Calculated properties

At the MACE-MPA-0 (machine-learned potential) level, tungsten chromium oxide (WCr3O8) (Cmmm) shows a volume of 10.8 Å³ per atom.
Experimentally, Si (Fd-3m) has a volume of 20.02 Å³/atom (diffraction). At the r²SCAN level, diamond cubic Si (Fd-3m) shows a volume of 20.2 Å³ per atom.
At the PBE level, V6PtPd (P4/mmm) (-1% biaxial strain in the (001) plane) shows a volume of 13.8 Å³ per atom.
At the PBE level, ordered Zn0.5Hg0.5S (R3m) shows a volume of 23.4 Å³ per atom.